{"formula": "Pd2RuNiGe2", "sg": "P-6m2", "case": "at 7.5 GPa", "xc": "PBEsol", "density of electronic states g(E) within roughly 0.2 eV on either side of the Fermi level [states/eV per atom]": 0.527}
{"formula": "IrCoAl2", "sg": "P4/mmm", "case": "-2% uniaxial strain along [110]", "xc": "rSCAN", "density of electronic states g(E) within roughly 0.2 eV on either side of the Fermi level [states/eV per atom]": 0.227, "⟨v_F⟩ [10⁵ m/s]": 6.092, "electron spin polarization in an energy window around E_F [%]": 45.56, "highest spin magnetic moment among all atomic sites [μB]": 0.555}
{"formula": "hexagonal VSi2", "xc": "PBE", "density of electronic states g(E) within roughly 0.2 eV on either side of the Fermi level [states/eV per atom]": 0.587, "Voigt–Reuss–Hill shear modulus [GPa]": 148.4, "aggregate Young's modulus Y (VRH) [GPa]": 347.0, "stiffness matrix element C11 [GPa]": 366.3, "stiffness matrix element C12 [GPa]": 56.18, "stiffness matrix element C13 [GPa]": 74.52, "measured": "shear modulus 147.9 GPa (single crystal, Hill average of measured single-crystal elastic constants), Young's modulus 331 GPa, C11 357.8 GPa (experimental value quoted from Chu et al. 1996), C12 50.6 GPa (experimental value quoted from Chu et al. 1996), C13 68.1 GPa (experimental value quoted from Chu et al. 1996)"}
{"formula": "Li2NbOsN6", "sg": "R-3", "xc": "PBEsol", "density of electronic states g(E) within roughly 0.2 eV on either side of the Fermi level [states/eV per atom]": 0.593}